SnGaMn6 [P-6m2] / r²SCAN (remark: doubtful: it includes the strain energy of another functional's geometry) / heat of formation 0.20 eV atom⁻¹
Ni2Pd2Co3 [R3m] / LDA (remark: doubtful: it includes the strain energy of another functional's geometry) / heat of formation 0.16 eV atom⁻¹
Hg2Ca3 [P4/mbm] / SevenNet-l3i5 (machine-learned potential) / heat of formation -0.47 eV atom⁻¹; vs observed: formation enthalpy -239 kJ/mol (298 K, Knudsen effusion mass spectrometry)
V4SrNa2 [Ima2] / GGA-PBE / heat of formation 0.75 eV atom⁻¹
Ti2ZrHfSe8 [C222] / TPSS (remark: doubtful: it includes the strain energy of another functional's geometry) / heat of formation -1.08 eV atom⁻¹
RuNi3Si4 [R3] / GGA-PBE / heat of formation -0.50 eV atom⁻¹
EuZn2PAs [P3m1] / GGA-PBE / heat of formation -0.71 eV atom⁻¹
Al6Ru4YEu [P6/mmm] / MACE-MPA-0 (machine-learned potential) / heat of formation -0.52 eV atom⁻¹
W2VCN2 [P3m1] / GGA-PBEsol / heat of formation -0.60 eV atom⁻¹
HfAl2SrO6 [P4/mmm] / r²SCAN+rVV10 / heat of formation -3.28 eV atom⁻¹
V6GeGa [Pm-3] / GGA-PBEsol / heat of formation -0.29 eV atom⁻¹
Zr8C3N5 [C2/m], C2/m order with 29% unlike pairs / PET-OMat-S (machine-learned potential) / heat of formation -1.51 eV atom⁻¹
TiZrSr2O6 [P4/mbm] / GGA-PBEsol / heat of formation -3.34 eV atom⁻¹
AlGa2InO6 [R3], R3 order with 50% unlike pairs / MACE-MPA-0 (machine-learned potential) / heat of formation -2.18 eV atom⁻¹
Ni3S4 [Fd-3m] / LDA / heat of formation -0.60 eV atom⁻¹; vs observed: formation enthalpy -301.1 kJ/mol (298.15 K, assessed value in thermochemical tables)
Nb2ZrSnS8 [P3m1] / PBE+D3(BJ) / heat of formation -1.08 eV atom⁻¹
Sb10Se3 [R-3m] / LDA (remark: doubtful: it includes the strain energy of another functional's geometry) / heat of formation -0.09 eV atom⁻¹
Zr4PtSi3 [Pm] / GGA-PBE / heat of formation -0.93 eV atom⁻¹
PtPdSn8 [C222] / PET-OMat-S (machine-learned potential) / heat of formation -0.26 eV atom⁻¹
Co6TiMgC2 [P4/mmm] / GGA-PBE (remark: doubtful: it includes the strain energy of another functional's geometry) / heat of formation -0.20 eV atom⁻¹
AlRu4NbTi2 [R-3m] / PET-OMat-S (machine-learned potential) / heat of formation -0.68 eV atom⁻¹
ScAsSe2Te2 [P-6m2] / PBE+D3(BJ) / heat of formation -0.50 eV atom⁻¹
Au4Cl3Br [P4/mmm] / GGA-PBEsol / heat of formation 0.34 eV atom⁻¹
Hg2TeS [R-3m] / GGA-PBEsol / heat of formation -0.03 eV atom⁻¹